compound; space group; system; method; remark; result; observed
rock-salt barium telluride; Fm3̄m; ε_[001] = +1.2%, uniaxial; DFT (LDA); -; volume 41 Å³ per atom; unstrained BaTe (Fm-3m): volume = 42.62 Å³/atom (diffraction)
ScIn2GaO6; R3; +2% uniaxial strain along [1-100], other dimensions held; DFT (LDA); -; mean electron effective mass 0.28 electron masses; -
monoclinic CoNi₂Pt; P2/m; -; optB88-vdW; doubtful: it includes the strain energy of another functional's geometry; formation energy 0.0 eV per atom; -
h-boron nitride; P6₃/mmc; +2% biaxial strain parallel to (0001), zero out-of-plane strain; DFT (LDA); -; mean electron effective mass 0.50 electron masses; -
monoclinic GaAlO₃; Cm; +2.25% biaxial strain parallel to (001), zero out-of-plane strain; MACE-MPA-0 (machine-learned potential); -; "energy relative to the unstrained cell 12.64 meV/atom; mean in-plane stress, positive in tension 8.368 GPa"; -
cubic indium monosulfide; Fm3̄m; -; PBE+D3; -; volume 22 Å³ per atom; InS (Pnnm): volume = 23.29 Å³/atom (diffraction)
monoclinic SnGe₃O₈; C2/m; -; DFT (LDA); -; "density 6.531 g/cm³; mean distance to the nearest neighbour 1.895 Å; lattice constant a 8.886 Å; lattice constant b 5.927 Å; lattice constant c 4.487 Å; β of the conventional cell 90.78 °"; -
triclinic Ca₄Fe₇Ni₂O₁₇; P1; -; PBE+U; -; "lattice constant a 6.027 Å; lattice constant b 6.029 Å; lattice constant c 11.50 Å"; -
tetragonal ThOs₂Si₂; I4/mmm; +3% [001] uniaxial strain, lateral dimensions fixed; DFT (PBEsol); -; lowest optical phonon at the zone centre (negative if imaginary) 91.57 cm⁻¹; -
Ca3MgO4; P4/mmm; -; DFT (PBEsol); -; "lattice constant a 3.308 Å; lattice constant c 9.258 Å; density 3.419 g/cm³; mean distance to the nearest neighbour 2.233 Å"; -
hexagonal Bi₂InGaO₆; P6̄m2; -; PBE0@PBE; -; calculated smallest direct gap 3.828 eV; -
PbPTe₃; -; 2D slab; DFT (PBEsol); -; electron affinity 4.1 eV; -